Simulation summary

PET-OMat-S+D3(BJ) (machine-learned potential) run on SrAsH (space group R3m), -1.5% biaxial strain in the (0001) plane finished: V/N = 21.2 Å³ per atom
r²SCAN run on tetragonal CdCu2GeSe4, -2.4% uniaxial strain along [110] finished: V/N = 22.9 Å³ per atom
LDA run on Na3VTe4 (space group R3m), at 4.5 GPa finished: V/N = 24.4 Å³ per atom
PBEsol run on LaAgW2O8 (space group I-4) finished: V/N = 13.7 Å³ per atom
PBEsol run on InScGe (space group Cmcm, No. 63) finished: V/N = 20.2 Å³ per atom
MEAM (force field) run on Co2Mn13 (space group C2/m, No. 12), at 7.5 GPa finished: V/N = 11.6 Å³ per atom
r2SCAN+rVV10 run on MoTiNbS6 (space group P3m1, No. 156) finished: V/N = 18.9 Å³ per atom
PBEsol run on ZnCoIrTa (space group F-43m, No. 216) finished: V/N = 13.8 Å³ per atom
HSE06+D3(BJ) run on C28H16S2 (space group P21/c), at 6 GPa (remark: doubtful: the cell isn't fully relaxed) finished: V/N = 8.0 Å³ per atom; vs experiment: C28H16S2 (P21/c) at ambient pressure: volume = 10.14 Å³/atom (113 K, diffraction)
PET-OMat-S (machine-learned potential) run on Co2Y2LaB2P3 (space group I4/mmm, No. 139) finished: V/N = 17.3 Å³ per atom
PET-OMat-S (machine-learned potential) run on tetragonal rutile VO2 (remark: doubtful: it relaxed to a cell whose proportions differ from the given one's by over 8%) finished: V/N = 10.3 Å³ per atom; vs experiment: volume = 9.77 Å³/atom (diffraction)
PBEsol run on Pb5Se4Te (space group P3m1, No. 156) finished: V/N = 36.4 Å³ per atom
rev-vdW-DF2 run on SO2Cl2 (space group Fdd2, No. 43) (remark: doubtful: it relaxed to a cell whose proportions differ from the given one's by over 8%) finished: V/N = 21.0 Å³ per atom
MACE-MPA-0 (machine-learned potential) run on ZnHgMg2S4 (space group P3m1, No. 156) finished: V/N = 23.4 Å³ per atom
PBEsol run on BiCuRb2Cs3Sb (space group R3m, No. 160), at 4 GPa finished: V/N = 34.5 Å³ per atom
r²SCAN run on Rb2MnBr4 (space group Fmmm), +2% uniaxial strain along [001] finished: V/N = 34.8 Å³ per atom